How well do first-principles methods describe Cs2WBr6 (Fm-3m)?

Lattice constant a: calculated: DFT (r2SCAN) 10.77 Å; DFT (PBEsol) 10.55 Å | measured: 10.7 Å (cubic); 10.733 Å (diffraction)
Volume: calculated: r2SCAN+D3(BJ)-ATM 33.53 Å³/atom; DFT (PBEsol) 32.63 Å³/atom; PET-OMat-S (machine-learned potential) 37.91 Å³/atom; PBEsol+U 32.64 Å³/atom; r2SCAN+U+rVV10 33.82 Å³/atom; r2SCAN+rVV10 33.61 Å³/atom; PET-OMAD-S (machine-learned potential) 32.59 Å³/atom; AM05 34.57 Å³/atom; DFT (PBE) 37.6 Å³/atom; vdW-DF-cx 33.02 Å³/atom; MACE-MPA-0 (machine-learned potential) 37.83 Å³/atom; DFT (r2SCAN) 34.69 Å³/atom | measured: 34.34 Å³/atom (diffraction)
Formation energy: calculated: PET-OMat-S (machine-learned potential) -1.261 eV/atom; vdW-DF-cx -1.142 eV/atom; MACE-MPA-0 (machine-learned potential) -1.288 eV/atom; DFT (PBEsol) -1.22 eV/atom; DFT (PBE) -1.213 eV/atom; DFT (r2SCAN) -1.352 eV/atom; AM05 -1.289 eV/atom; r2SCAN+rVV10 -1.315 eV/atom; r2SCAN+U+rVV10 -1.351 eV/atom | measured: -1132 kJ/mol, or -1.304 eV/atom (formation enthalpy, single crystal, 298 K)